{"formula": "SrAgAs", "sg": "P-6m2", "xc": "DFT (r2SCAN)", "C33 [GPa]": 87.21, "C44 [GPa]": 20.55, "Voigt-Reuss-Hill Poisson ratio ν_VRH": 0.267, "isotropic aggregate V_P [km s⁻¹]": 4.014, "speed of sound (shear waves, polycrystal) [km s⁻¹]": 2.264, "Debye temperature from elastic wave velocities [K]": 255.2, "experiment": "SrAgAs (P63/mmc): Debye temperature = 220 K (single crystal, calorimetric, low-temperature Cp/T fit with T^3 and T^5 terms)"}
{"formula": "In₃P₂As", "sg": "#119", "xc": "DFT (PBEsol)", "C33 [GPa]": 88.32, "C44 [GPa]": 39.86, "Voigt-Reuss-Hill Poisson ratio ν_VRH": 0.293, "empirical Vickers hardness estimate [GPa]": 4.545, "isotropic aggregate V_P [km s⁻¹]": 4.502, "speed of sound (shear waves, polycrystal) [km s⁻¹]": 2.437}
{"formula": "Hf6Bi2As", "sg": "P-62m", "case": "on the lattice of Hf6Sb2As", "xc": "DFT (r2SCAN)", "C33 [GPa]": 191.3, "C44 [GPa]": 71.99, "Voigt-Reuss-Hill Poisson ratio ν_VRH": 0.330, "isotropic aggregate V_P [km s⁻¹]": 3.929, "speed of sound (shear waves, polycrystal) [km s⁻¹]": 1.977, "Debye temperature from elastic wave velocities [K]": 239.8}
{"formula": "AgInTe₂ (silver indium telluride)", "sg": "#122", "xc": "DFT (r2SCAN)", "C33 [GPa]": 52.69, "C44 [GPa]": 19.89, "Voigt-Reuss-Hill Poisson ratio ν_VRH": 0.347, "isotropic aggregate V_P [km s⁻¹]": 3.222, "speed of sound (shear waves, polycrystal) [km s⁻¹]": 1.558, "Debye temperature from elastic wave velocities [K]": 160.8, "experiment": "longitudinal speed of sound = 3.159 km/s (diamond-like, ceramic, ultrasonic resonance interference), transverse speed of sound = 1.504 km/s (polycrystal, 295 K, ultrasonic pulse-echo), Debye temperature = 156 K (chalcopyrite, calorimetric, 0 K value, low-temperature specific heat)"}
{"formula": "RhAl3", "sg": "P63/mmc", "xc": "DFT (PBEsol)", "C33 [GPa]": 313.4, "C44 [GPa]": 52.95, "Voigt-Reuss-Hill Poisson ratio ν_VRH": 0.327, "isotropic aggregate V_P [km s⁻¹]": 6.603, "speed of sound (shear waves, polycrystal) [km s⁻¹]": 3.347, "Debye temperature from elastic wave velocities [K]": 451.7}
{"formula": "TiTa₃C₂Ge₂", "sg": "#156", "xc": "DFT (r2SCAN)", "C33 [GPa]": 316.0, "C44 [GPa]": 168.4, "Voigt-Reuss-Hill Poisson ratio ν_VRH": 0.300, "isotropic aggregate V_P [km s⁻¹]": 5.408, "speed of sound (shear waves, polycrystal) [km s⁻¹]": 2.888, "Debye temperature from elastic wave velocities [K]": 399.2}
{"formula": "RhTeBr", "sg": "#156", "xc": "rev-vdW-DF2", "C33 [GPa]": 26.95, "C44 [GPa]": 10.50, "Voigt-Reuss-Hill Poisson ratio ν_VRH": 0.289}
{"formula": "MgCdRh8Zn4Si2", "sg": "I4/mmm", "xc": "DFT (r2SCAN)", "C33 [GPa]": 263.5, "C44 [GPa]": 102.4, "Voigt-Reuss-Hill Poisson ratio ν_VRH": 0.298, "isotropic aggregate V_P [km s⁻¹]": 5.648, "speed of sound (shear waves, polycrystal) [km s⁻¹]": 3.028, "Debye temperature from elastic wave velocities [K]": 422.1}
{"formula": "cadmium hafnium nitride (CdHfN₂)", "sg": "#156", "xc": "hybrid DFT (HSE06)", "C33 [GPa]": 361.2, "C44 [GPa]": 31.41, "Voigt-Reuss-Hill Poisson ratio ν_VRH": 0.332, "isotropic aggregate V_P [km s⁻¹]": 5.309, "speed of sound (shear waves, polycrystal) [km s⁻¹]": 2.663, "Debye temperature from elastic wave velocities [K]": 372.4}
{"formula": "intermetallic Mg₄LaAl₃", "sg": "#123", "case": "constrained to the Mg₄LaGa₃ lattice", "xc": "DFT (PBEsol)", "C33 [GPa]": 104.3, "C44 [GPa]": 38.11, "Voigt-Reuss-Hill Poisson ratio ν_VRH": 0.282, "isotropic aggregate V_P [km s⁻¹]": 5.992, "speed of sound (shear waves, polycrystal) [km s⁻¹]": 3.299, "Debye temperature from elastic wave velocities [K]": 389.9}
{"formula": "ScSb₅Te₉", "sg": "#156", "xc": "rVV10", "C33 [GPa]": 44.23, "C44 [GPa]": 22.31, "Voigt-Reuss-Hill Poisson ratio ν_VRH": 0.259}
{"formula": "BeZnO2", "sg": "I-42d", "xc": "BEEF-vdW", "C33 [GPa]": 195.1, "C44 [GPa]": 118.5, "Voigt-Reuss-Hill Poisson ratio ν_VRH": 0.280, "isotropic aggregate V_P [km s⁻¹]": 7.624, "speed of sound (shear waves, polycrystal) [km s⁻¹]": 4.218, "Debye temperature from elastic wave velocities [K]": 662.5}